Simulation summary

Formula; Space group; Theory; Shear modulus of elasticity [GPa]; Young's modulus E [GPa]; experiment
cubic Y2O3; Ia-3; r2SCAN meta-GGA; 66.1; 173; shear modulus = 67 GPa, Young's modulus = 176.2 GPa (polycrystal, 99.99% dense, ultrasonic pulse-echo)